Simulation summary

formula & symmetry & case & method & remark & result & measured \\
\hline
orthorhombic Pb3SrS4 & Cmmm & chlorine incorporated on the sulfur sublattice (next to 5 Pb and 1 Sr), 1/16 substitution & HSE06 & - & calculated widest gap near the Fermi level 1.263 eV; calculated gap between filled and empty levels 0.000 eV & - \\
alpha-NaSbS2(001) slab & - & film 11.3 angstroms in thickness & HSE06 & - & calculated band gap 1.5 eV & NaSbS2 (C2/c): optical gap = 1.73 eV (at room temperature, by diffuse reflectance, on a powder) \\
TaNbSn & I4mm & (110) surface, 12.4 Å film & r2SCAN & - & mean distance to the nearest neighbour 2.814 Å; distance between the film's outermost nuclei 10.67 Å; shortest distance between two atoms 2.721 Å & - \\
monoclinic WNbS3Se & Pm & - & rVV10 & - & lowest optical phonon at the zone centre (negative if imaginary) 122.9 cm⁻¹ & - \\
tetragonal Ni3Rh3IrW & P-4m2 & - & r2SCAN & - & lattice constant c 7.526 Å; density 13.79 g/cm³; mean distance to the nearest neighbour 2.624 Å; mean distance from W to its 12 nearest neighbours 2.642 Å & - \\
epsilon carbide (Fe3C) & - & neutral carbon vacancy defect, 24-atom supercell, C-rich conditions & r2SCAN & - & formation energy 0.3 eV & - \\
BaAgAlGe2 & I-4m2 & - & r2SCAN & - & lattice constant a 4.561 Å; lattice constant c 10.88 Å; density 6.123 g/cm³; mean distance to the nearest neighbour 2.814 Å; mean distance from Al to its 4 nearest neighbours 2.684 Å & - \\
L12 Ni3Pt & Pm-3m & gallium incorporated on the platinum sublattice, 1/8 substitution & r2SCAN & doubtful & net spin moment of the cell 20.71 μB & - \\
hexagonal PtLa2As2(10-10) slab & P63/mmc & film 7.5 angstroms in thickness & GAM & doubtful: it includes the strain energy of another functional's geometry & surface energy 0.9 J/m² & - \\
orthorhombic Sc4Sb3Se & Pmm2 & sulfur incorporated on the selenium sublattice, 1/4 substitution & PET-OMAD-S (machine-learned potential) & - & substitution energy -0.2 eV & - \\
monoclinic Al6Cu3NiCo2 & Cm & zinc incorporated on the copper sublattice (site 2 of 3), 1/9 substitution & BEEF-vdW & doubtful & net spin moment of the cell 1.123 μB & - \\
Y4RuCu3 & P4/mmm & - & PET-OMat-S (machine-learned potential) & - & bulk modulus 78 GPa & - \\
Ag2In2SSe3 & C2 & - & r2SCAN & - & bulk modulus 48 GPa & - \\
monoclinic Co2Sc5(001) slab & C2/c & film 9.5 angstroms in thickness & BEEF-vdW & - & density of states within about 0.2 eV of the Fermi level 1.084 states/eV per atom & - \\
cubic RhNaK2F6 & Fm-3m & ruthenium incorporated on the rhodium sublattice, 1/4 substitution & vdW-DF2 & - & net spin moment of the cell 1 μB; largest spin moment on one atom 0.800 μB & - \\
tetragonal Cu2RhMg3(110) slab & P4/mmm & film 4.4 angstroms in thickness & HSE06 & - & calculated band gap 0.0 eV & - \\